compound, symmetry, system, observed, theory, remark, calculated band gap [eV]
GaAlO3, "P21, No. 4", +1.5% uniaxial strain along [100], "GaAlO3 (alloy, R-3c): band gap = 6.45 eV (film, XPS energy-loss onset)", HSE06@PBE, -, 5.12
MgCoO3, "Pm-3m, No. 221", -, -, LAK, -, 0.00
rock-salt HfC, Fm-3m, +1% biaxial strain in the (001) plane, -, RPBE, -, 0.00
ZrSi5C3Ge3, "P3m1, No. 156", -, -, optB88-vdW, -, 0.00
carobbiite (KF), -, -, "band gap = 11.0 eV (NaCl structure, approximate value)", HSE06@PBE, -, 8.41
elpasolite K2NaAlF6, -, +1% biaxial strain in the (110) plane, -, HSE06@PBE, -, 9.31
B1 LiCl, -, -, band gap = 9.4 eV (NaCl structure), GW (G0W0@PBE), -, 9.15
TiO2(B), -, -, "band gap = 3.0 eV (TiO2 (B), n-type)", PBE0, -, 5.03
Ta2O5, I4/mmm, -, Ta2O5 (phase not stated): band gap = 4.0 eV (n-type), GLLB-SC, -, 3.79
Bi3Sb, "R3m, No. 160", +0.5% biaxial strain in the (0001) plane, -, B3LYP, -, 0.00
TaNbCN, Cm, -2.4% uniaxial strain along [010], -, DFT-LDA, -, 0.00
ZrGeO4, "Cmmm, No. 65", -, -, GGA-PBEsol, -, 1.34
wurtzite ZnS, P63mc, -, "band gap = 3.91 eV (2H, 2 K, gap at Gamma)", GW (G0W0@PBEsol), -, 3.39
BN, -, sheet, -, PBEsol+D3(BJ), -, 4.52
Re2Cr, "P-3m1, No. 164", -2.4% biaxial strain in the (10-10) plane, -, GGA-PBE, -, 0.00
SrTiO3, "P4mm, No. 99", -, "SrTiO3 (perovskite, Pm-3m): band gap = 3.25 eV (indirect)", HSEsol, -, 3.24
GaAl7N8, "Cm, No. 8", -, -, GGA-PBEsol, -, 3.77
Y3Sc2InN6, "P3m1, No. 156", -, -, GGA-PBEsol, -, 0.42
Sn2Cd2Se3Te, "Pmmm, No. 47", "+2.25% biaxial strain in the (001) plane, other dimensions held", -, GGA-PBE, -, 0.00
CuPt-ordered In2PAs, R3m, -, -, HSE06 hybrid DFT, -, 0.85
CuAu-type InGaAs2, -, "+1.6% biaxial strain in the (001) plane, other dimensions held", "Ga0.5In0.5As (alloy): band gap = 0.8 eV (polycrystal, 100 K, direct, n = 5e16 to 2.5e18 cm-3, photoconductivity)", r2SCAN meta-GGA, doubtful: the gap is so narrow that the bands may be crossed or inverted, 0.11
InGa2N3, P63mc, -, -, revPBE, -, 0.65
HfZr4NbN6, "Cm, No. 8", +3% biaxial strain in the (001) plane, -, GGA-PBEsol, -, 0.00
normal spinel MgGa2O4, -, -, -, HSE06@PBE, -, 4.73
CdIn4As4S, "R3m, No. 160", -, -, GGA-PBE, -, 0.00
BaZrNi10, "P6/mmm, No. 191", -, -, AM05, -, 0.00
InGa3TeSe3, "P3m1, No. 156", -1.5% biaxial strain in the (0001) plane, -, PBE0, -, 2.12
Li2GeTeO6, "R3, No. 146", -, "band gap = 4.65 eV (powder, diffuse reflectance)", GW (G0W0@PBE), -, 3.41
YGa5N6, P-3m1, on the lattice of YSc5N6, -, r2SCAN meta-GGA, -, 0.36
Ta5VC6, "P-3m1, No. 164", -, -, vdW-DF-cx, -, 0.00
In5AlP6, "Pm, No. 6", -, -, HSE06@PBE, -, 1.44
rocksalt BaTe, "Fm-3m, No. 225", -, -, GGA-PBEsol, -, 1.59